First-principles data

According to DFT-PBE, rutile tungsten dioxide has a volume per atom of 11 Å3/atom. Experimentally, WO2 (P21/c) has a volume of 11.09 Å³/atom (diffraction).
According to DFT-PBEsol, tetragonal Sc₂Pd₃Al₃ [P4̄m2] (+2.25% biaxial strain in the (001) plane, other dimensions held) has a computed electronic band gap of 0.0 eV.